First-principles data

crystal	space group	case	theory	remark	result	measured
tetragonal BeMgSi₂P₄	I-4, no. 82	Cd-for-Mg substitution, 1 of 4 replaced	evGW@r²SCAN	-	theoretical maximum bandgap in the neighbourhood of the Fermi energy 2.071 eV; theoretical energy gap between occupied and unoccupied states 2.071 eV	-
GdNiBi	F-43m	neutral Ni interstitial, 24-atom cell	CAM-B3LYP	-	theoretical maximum bandgap in the neighbourhood of the Fermi energy 1.639 eV; theoretical energy gap between occupied and unoccupied states 1.639 eV; total magnetic moment per cell 56 μ_B; largest single-site spin moment (m_max) 7.072 μ_B	-
rhombohedral AlBiO₃	-	Li-for-Al substitution, 1 of 8 replaced	vdW-DF2	-	theoretical maximum bandgap in the neighbourhood of the Fermi energy 2.640 eV; theoretical energy gap between occupied and unoccupied states 0.605 eV	-
monoclinic Sn₂CaSrTe₄	P2/m, no. 10	neutral Sn-on-Te antisite defect (next to 2 Ca, 3 Sn and 1 Sr), 32-atom host supercell	HSE06	doubtful: the moment doesn't fit the electron count, so bands are partly filled on this k-mesh	theoretical maximum bandgap in the neighbourhood of the Fermi energy 1.131 eV; theoretical energy gap between occupied and unoccupied states 0.000 eV; total magnetic moment per cell 1 μ_B; largest single-site spin moment (m_max) 0.256 μ_B	-
half-Heusler NbIrGe	F-43m	-	mBJ	-	theoretical maximum bandgap in the neighbourhood of the Fermi energy 0.753 eV; theoretical energy gap between occupied and unoccupied states 0.753 eV	-
RbTaSBr4	C2	neutral O interstitial, 28-atom cell	OFR2	-	theoretical maximum bandgap in the neighbourhood of the Fermi energy 1.476 eV; theoretical energy gap between occupied and unoccupied states 1.476 eV	-
K2NiF4-type NiRb₂F₄	-	Fe-for-Ni substitution, 1 of 4 replaced	DD-RSH-CAM	doubtful	theoretical maximum bandgap in the neighbourhood of the Fermi energy 6.629 eV	-
rhombohedral Al₇P₆As	R3m, no. 160	-	HSE06	-	theoretical maximum bandgap in the neighbourhood of the Fermi energy 1.994 eV; theoretical energy gap between occupied and unoccupied states 1.994 eV	-
YAgHfS4	Imma	-	PBEsol	-	theoretical maximum bandgap in the neighbourhood of the Fermi energy 0.532 eV; theoretical energy gap between occupied and unoccupied states 0.532 eV	-
monoclinic HfSi₂O₆	C2/c, no. 15	Sn-for-Si substitution, x_Sn = 12.5%	LAK	-	theoretical maximum bandgap in the neighbourhood of the Fermi energy 5.204 eV; theoretical energy gap between occupied and unoccupied states 5.204 eV	-
triclinic Ru₂CaBaO₈	P-1, no. 2	N-for-O substitution (4-fold site), 1 of 24 replaced	HSE06	-	theoretical maximum bandgap in the neighbourhood of the Fermi energy 1.953 eV; theoretical energy gap between occupied and unoccupied states 1.953 eV; total magnetic moment per cell 11 μ_B; largest single-site spin moment (m_max) 0.945 μ_B	-
fergusonite lanthanum niobate	C2/c, no. 15	Sc-for-La substitution, x_Sc = 25%	vdW-DF3-opt1	-	theoretical maximum bandgap in the neighbourhood of the Fermi energy 3.609 eV; theoretical energy gap between occupied and unoccupied states 3.609 eV	undoped LaNbO4 (monoclinic fergusonite, C2/c): band gap = 4.35 eV (powder, UV-vis diffuse reflectance)
rhombohedral BSiPN₄	R3, no. 146	-	BLYP	-	theoretical maximum bandgap in the neighbourhood of the Fermi energy 4.315 eV; theoretical energy gap between occupied and unoccupied states 4.315 eV	-
cubic FeIn₁₅P₁₆	I-43m, no. 217	-	HSE06	-	theoretical maximum bandgap in the neighbourhood of the Fermi energy 1.266 eV; theoretical energy gap between occupied and unoccupied states 1.266 eV; largest single-site spin moment (m_max) 3.841 μ_B	-
cubic magnesium germanide	-	-	HISS	-	theoretical maximum bandgap in the neighbourhood of the Fermi energy 0.684 eV; theoretical energy gap between occupied and unoccupied states 0.684 eV	band gap = 0.54 eV (polycrystal)
rutile GeO2	P42/mnm	H substituting for O, 1 in 16	HSE06	-	theoretical maximum bandgap in the neighbourhood of the Fermi energy 3.789 eV; theoretical energy gap between occupied and unoccupied states 0.000 eV	undoped GeO2 (rutile, P42/mnm): band gap = 4.68 eV
monoclinic Ag₂KCs₃Sb₂	Pm, no. 6	neutral Sb-site vacancy (9-fold site), 32-atom host supercell	DSH	-	theoretical maximum bandgap in the neighbourhood of the Fermi energy 0.768 eV; total magnetic moment per cell 1 μ_B; largest single-site spin moment (m_max) 0.044 μ_B	-
monoclinic ZnCd₂MgO₄	P2/m, no. 10	neutral Cd-on-Zn antisite defect, 32-atom host supercell	DD-RSH-CAM	-	theoretical maximum bandgap in the neighbourhood of the Fermi energy 2.840 eV; theoretical energy gap between occupied and unoccupied states 2.840 eV	-
orthorhombic CaBa₂F₆	Immm, no. 71	Sr-for-Ba substitution, 1 of 8 replaced	DD-r²SCANH	-	theoretical maximum bandgap in the neighbourhood of the Fermi energy 11.69 eV; theoretical energy gap between occupied and unoccupied states 11.69 eV	-
BaP2O4H4	Ccce	-	HSE06+D3(BJ)	-	theoretical maximum bandgap in the neighbourhood of the Fermi energy 6.567 eV; theoretical energy gap between occupied and unoccupied states 6.567 eV	-
NiAl2O4	Imma	neutral Al vacancy (4-fold site), 28-atom cell	r²SCAN	-	theoretical maximum bandgap in the neighbourhood of the Fermi energy 0.748 eV; theoretical energy gap between occupied and unoccupied states 0.000 eV	undoped NiAl2O4 (spinel, Fd-3m): optical gap = 3.34 eV (ceramic, 298 K, UV-Vis absorption)
KNaTa2O6	Amm2	neutral O vacancy (2-fold site), 40-atom cell	DD-r²SCANH	doubtful: the moment doesn't fit the electron count, so bands are partly filled on this k-mesh	theoretical maximum bandgap in the neighbourhood of the Fermi energy 2.715 eV; theoretical energy gap between occupied and unoccupied states 0.000 eV; total magnetic moment per cell 1.25 μ_B; largest single-site spin moment (m_max) 0.136 μ_B	-
monoclinic InBi₃Se₆	Cm, no. 8	-	HSE06+D3(BJ)	-	theoretical maximum bandgap in the neighbourhood of the Fermi energy 1.004 eV; theoretical energy gap between occupied and unoccupied states 1.004 eV	Bi1.5In0.5Se3 (alloy, R-3m): band gap = 0.6 eV (film, optical)
monoclinic ZnHg₃CdTe₅	Cm, no. 8	neutral Te-site vacancy (site 4 of 5), 30-atom host supercell	HSE06	-	theoretical maximum bandgap in the neighbourhood of the Fermi energy 0.756 eV; theoretical energy gap between occupied and unoccupied states 0.756 eV	-
MgB4	Pnma	-	HSE06	-	theoretical maximum bandgap in the neighbourhood of the Fermi energy 0.727 eV; theoretical energy gap between occupied and unoccupied states 0.727 eV	-
AlB3P4	R3m	N substituting for P (site 3 of 4), 1 in 16	AM05	-	theoretical maximum bandgap in the neighbourhood of the Fermi energy 0.271 eV; theoretical energy gap between occupied and unoccupied states 0.271 eV	-
orthorhombic TiCa₂O₄	Fddd, no. 70	neutral Ca-site vacancy, 28-atom host supercell	r²SCAN	-	theoretical maximum bandgap in the neighbourhood of the Fermi energy 4.207 eV; theoretical energy gap between occupied and unoccupied states 0.000 eV	-
triclinic AlGa₆As₄Sb₃	P1, no. 1	neutral Ga-on-Sb antisite defect (site 3 of 3), 28-atom host supercell	HSE06	-	theoretical maximum bandgap in the neighbourhood of the Fermi energy 0.500 eV; theoretical energy gap between occupied and unoccupied states 0.000 eV	-
monoclinic ZrBaAs₂O₈	C2/m, no. 12	Sn-for-As substitution, 1 of 8 replaced	r²SCAN	-	theoretical maximum bandgap in the neighbourhood of the Fermi energy 3.181 eV; theoretical energy gap between occupied and unoccupied states 1.200 eV	-
tetragonal SnS₂ (tin disulfide)	I4₁/amd, no. 141	Rh-for-Sn substitution, 1 of 8 replaced	HSE06	-	theoretical maximum bandgap in the neighbourhood of the Fermi energy 1.421 eV; theoretical energy gap between occupied and unoccupied states 0.000 eV; total magnetic moment per cell 1 μ_B; largest single-site spin moment (m_max) 0.131 μ_B	SnS2 (P-3m1): band gap = 2.28 eV (single crystal, p-type, halogen-free vapor transport, 5% excess sulfur)
monoclinic As₂SSe₂	C2/m, no. 12	Cl-for-Se substitution (3-fold site), 1 of 12 replaced	HSE06+D3	-	theoretical maximum bandgap in the neighbourhood of the Fermi energy 0.587 eV; theoretical energy gap between occupied and unoccupied states 0.455 eV; total magnetic moment per cell 1 μ_B; largest single-site spin moment (m_max) 0.173 μ_B	undoped As2SSe2 (amorphous): optical gap = 1.62 eV (298 K, photon energy where absorption coefficient is about 8 cm-1, optical transmission)
chalcopyrite silver aluminum sulfide	-	Sc-for-Ag substitution, 1 of 8 replaced	HSE06	doubtful: the moment doesn't fit the electron count, so bands are partly filled on this k-mesh	theoretical maximum bandgap in the neighbourhood of the Fermi energy 2.633 eV; theoretical energy gap between occupied and unoccupied states 0.000 eV; total magnetic moment per cell 1.75 μ_B; largest single-site spin moment (m_max) 0.831 μ_B	undoped AgAlS2 (I-42d): band gap = 3.13 eV (single crystal, room-temperature gap)